* Mg$_2$AlNbO$_6$ (space group Fm$\bar{3}$m): BEEF-vdW average volume per atom 11.1 Å³/atom
* Cr2AlN (space group P63/mmc): HSEsol average volume per atom 11.5 Å³/atom
* Ag$_2$VPO$_6$ (space group C2/m), biaxially strained by +2% in the (100) plane: r2SCAN average volume per atom 12.5 Å³/atom [experiment: unstrained Ag2VPO6 (C2/m): volume 12.33 Å³/atom (diffraction)]
* In7GaTe3Se5 (space group P3m1), at 3 GPa: r²SCAN+D3(BJ) average volume per atom 28.7 Å³/atom
* L21 TiFe$_2$Si: r2SCAN average volume per atom 11.3 Å³/atom
* NaCu$_2$VS$_4$ (space group P$\bar{4}$2m), +1.2% uniaxial deformation along [110]: PBEsol average volume per atom 24.2 Å³/atom
* MgNi2 (space group Pnma): HISS average volume per atom 12.2 Å³/atom [experiment: MgNi2 (P63/mmc): volume 13.29 Å³/atom (diffraction)]
* Pb$_4$S$_3$Te (space group Amm2): LDA (remark: doubtful) average volume per atom 26.6 Å³/atom
* CoIrNi$_4$Zn$_2$C$_2$ (space group I4/mmm): HSE06 average volume per atom 10.8 Å³/atom
* C4H6Cl10Ge4 (space group P-1), -1% uniaxial strain along [010]: LDA average volume per atom 17.3 Å³/atom
* Ir$_7$Sn (space group Fm$\bar{3}$m), +1.6% uniaxial deformation along [110]: PET-MAD-S 1.6 (machine-learned potential) average volume per atom 14.9 Å³/atom
* CsNaOsO4 (space group I-4): BLYP average volume per atom 25.2 Å³/atom
* Ti$_3$Ga$_4$ (space group Immm): PBEsol average volume per atom 15.5 Å³/atom
* La$_2$Cu$_2$Au$_3$ (space group C2/m): PBEsol average volume per atom 20.1 Å³/atom
* chalcopyrite ZnGeAs$_2$, at a pressure of 0.5 GPa: PBEsol average volume per atom 22.3 Å³/atom [experiment: ZnGeAs2 (I-42d) at ambient pressure: volume 22.40 Å³/atom (diffraction)]
* WMo$_3$S$_7$Te (space group Pm): rev-vdW-DF2 average volume per atom 18.9 Å³/atom